Calculated properties

Compound, Symmetry, System, measured, Method, Remark, Ionization potential [eV]
rhombohedral GeSe, -, "two-dimensional crystal, 2-layer", "GeSe (orthorhombic (GeS-type, Pnma)): ionisation energy = 5.47 eV (photoemission)", rev-vdW-DF2, doubtful, 5.73
BaSrF4, "P4/nmm, no. 129", "(100) slab, 4.2-Å-thick slab", -, r²SCAN, -, 7.24
Hg2AsI, "R3m, no. 160", "(11-20) slab, 6.7-Å-thick slab", -, LDA, -, 5.65
ZrO2, -, "slab cut parallel to the (001) plane, ~8 Å thick, outermost Zr replaced by Hf", -, PBE, -, 5.33